First-principles data

crystal  symmetry  method  remark  result  lab value
thorium nitride fluoride  R-3m  HSE06  -  computed band-gap energy 3.27 eV  band gap = 3.0 eV (approximate experimental value)
mercury indium selenide  P21/m  HSE06+D3  -  net spin moment 0.00 μ_B/atom  -
V2WO8  Cm  r²SCAN  -  formation energy from the elements -2.39 eV per atom  -
Ca3GeO  C2221  HSE06  -  net spin moment 0.00 μ_B/atom  -
KTi2CO2  P-3m1  r²SCAN  -  volume per atom 11.5 Å3/atom  -
InGa3AsP3  Cm  DD-RSH-CAM with spin-orbit coupling  -  computed DD-RSH-CAM minimum direct gap minus fundamental gap 0.00 eV  -
tungsten(IV) sulfide  Pnnm  r2SCAN+rVV10  -  volume per atom 16.9 Å3/atom  WS2 (R3m): volume = 17.74 Å³/atom (diffraction)
Ti4NbC4N  C2/m  r²SCAN  -  formation energy from the elements -1.14 eV per atom  -
AgMo6S8  R-3  r2SCAN, from the Fermi surface  -  mean plasma energy ħω_p 1.74 eV  -
ZrVO3(PO4)  R-3  r²SCAN  without LO-TO splitting  top zone-centre optical mode 1152 1/cm  -
LiLa2SbO6  R-3  PBEsol  -  computed minimum direct energy gap 4.43 eV  -
V5P3  P63/mcm  r²SCAN  the magnetic order is undecided  net spin moment 0.01 μ_B/atom  -
Ba2PtTiO6  Fm-3m  HSE06  -  computed minimum direct energy gap 2.48 eV  -
LaPaN2Se  P3m1  r2SCAN+rVV10  -  volume per atom 19.4 Å3/atom  -
LaTiNbO6  R3  r²SCAN  -  net spin moment 0.00 μ_B/atom  -
Li2BiSe2Br  R3m  r²SCAN  -  computed minimum direct energy gap 2.14 eV  -
Cs2Ba2SnSe  R-3m  r²SCAN  -  net spin moment 0.00 μ_B/atom  -
EuOs4Sb12  Im-3  r²SCAN  -  net spin moment 0.34 μ_B/atom  saturation moment per atom = 0.3529 μB (1.8 K, magnetisation)
disodium sulfite  P-3  HSE06  -  computed minimum direct energy gap 6.73 eV  -
TaRu2Al2  I4/mmm  PBEsol  -  volume per atom 14.3 Å3/atom  -
CsSiPTe  C2/m  r2SCAN+rVV10  -  volume per atom 35.1 Å3/atom  -
Mg7H12F2  Cm  HSE06  -  static k value 4.7  -
LiIO2F2  Imma  r2SCAN+rVV10  -  net spin moment 0.00 μ_B/atom  -
Ca3Rh8B6  Fmmm  r²SCAN  -  bulk modulus B0 182 GPa  -